Simulation summary

Within PBE0@PBE, K₄HgP₂ (R3̄m, No. 166) is found to have a theoretical band gap of 2.3 eV.
Na₄SeSO₈ (F222, No. 22) was studied in WC, where its mean electron mass equals 0.71 electron masses.
Within PBE, a neutral O vacancy in CuO (P4₂/mmc, No. 131) (calculated in a cell of 32 atoms) is found to have a density of states within about 0.4 eV of the Fermi level of 0.590 states/eV per atom.
Neutral antisite Se on the Cd sublattice (site 1 of 6) in Cd₆SSe₃Te₂ (P3m1, No. 156) (vs. pure elements, 36 atoms/cell) was studied in r2SCAN, where its defect formation energy equals 3.7 eV.
A (111)-oriented film of Fe₃Pt (t ≈ 11 Å, outermost Fe atoms replaced with Mn) was studied in LDA, where its density of states within about 0.2 eV of the Fermi level equals 1.902 states/eV per atom, its spin polarisation near the Fermi level equals 2.32 % and its largest spin moment on one atom equals 2.721 μB.
Within MEAM (force field), the body-centered cubic Li (110) surface (7.3-Å-thick slab) is found to have a surface energy of 0.4 J/m².
Within AM05, the YF₃ (101̄0) surface (P3̄m1, No. 164) (17.0-Å-thick slab) (remark: doubtful: it includes the strain energy of another functional's geometry) is found to have a surface energy of 0.3 J/m².
Within SevenNet-0 (machine-learned potential), SnGeSi₄O₁₂ (C2, No. 5) is found to have an energy of formation of -2.4 eV per atom.
the ordered Ga₀.₅Al₀.₅N (100) surface (Pmn2₁, No. 31) (9.4-Å-thick slab) was studied in PBE, where its ionization potential equals 5.9 eV.
Within HSE06, K₃ClI₂ (P3̄m1, No. 164) is found to have a theoretical widest gap near the Fermi level of 4.884 eV and a theoretical gap between filled and empty levels of 4.884 eV.
A neutral Ru vacancy in WRuN (P4/nmm, No. 129) (vs. pure elements, 24 atoms/cell) was studied in LDA (remark: doubtful: it includes the strain energy of another functional's geometry), where its defect formation energy equals 2.1 eV.
Within PBEsol, MnS (I4/mmm) is found to have a theoretical band gap of 0.0 eV.
the CuPt-ordered In₀.₅Al₀.₅P (112̄0) surface (10.1-Å-thick slab) was studied in r2SCAN, where its electron affinity equals 4.3 eV.
Within PBE, the alpha-quartz BeF₂ (0001) surface (12.2-Å-thick slab) is found to have an electron affinity of 2.1 eV.
tetragonal WSi2 (I4/mmm) was studied in PET-OMAD-S (machine-learned potential), where its volume equals 13 Å³ per atom. In the lab, it shows a volume of 13.48 Å³/atom (diffraction).
Within PET-OMAD-S (machine-learned potential), HgZnSeTe (P3m1) is found to have a shear modulus (Hill average) of 17.75 GPa, a Young's modulus (Hill average) of 47.50 GPa, an elastic constant C11 of 72.20 GPa, an elastic constant C12 of 39.92 GPa, an elastic constant C13 of 30.56 GPa and an elastic constant C33 of 94.97 GPa.
Within PET-MAD-S 1.6 (machine-learned potential), Hf at the Ti position (site 1 of 2) in WTi₃O₈ (Cmmm, No. 65) (site fraction 1/6) is found to have a substitution energy of -1.1 eV.
A sheet of O1-NiO2 (P-3m1) (2 layers) was studied in LDA, where its cleavage energy equals 0.3 J/m².
Within PBE, ordered Mg₀.₅Zn₀.₅O (R3m, No. 160) is found to have a theoretical band gap of 1.6 eV. Measurements on Mg0.5Zn0.5O (alloy) find a band gap of 4.5 eV (film, metastable solid solution).
Within r²SCAN+rVV10, Ta₂Mo₈Ge₃Si₃ (C2, No. 5) (remark: doubtful: it includes the strain energy of another functional's geometry) is found to have an energy of formation of -0.3 eV per atom.
Within PBEsol, the Cd₃Se₂S (010) surface (Cmc2₁, No. 36) (3.7-Å-thick slab) is found to have an electron affinity of 3.8 eV.
Within PBE, Ce₃HfO₈ (Pm3̄m, No. 221) (remark: doubtful: the cell and its end members may not have kept one structure) is found to have an energy of mixing from CeO2 and HfO2 in the Fm-3m structure of 42.13 meV/atom.
The (010) surface of BaSeO3 (P21/m) (8.5 Å film) was studied in PBEsol, where its theoretical band gap equals 3.5 eV.
Al₃Ga₂P₄Sb (Cm, No. 8) was studied in PBEsol (remark: doubtful: it includes the strain energy of another functional's geometry), where its energy of formation equals -0.4 eV per atom.